Calculated properties

Li₂Al₂Se₃Te [#5]; DFT-r2SCAN; average electron effective mass: 0.37 mₑ
Sc₂Te₂S [#166]; rVV10 (remark: without LO-TO splitting); ω_max(Γ): 256 1/cm
C49 HfSi₂ [#63]; r2SCAN+SOC; cell volume per atom: 16.2 Å3/atom [observed: volume 16.23 Å³/atom (diffraction)]
CuHg₂InSe₄ [#121]; DFT-r2SCAN; E_form: -0.41 eV per atom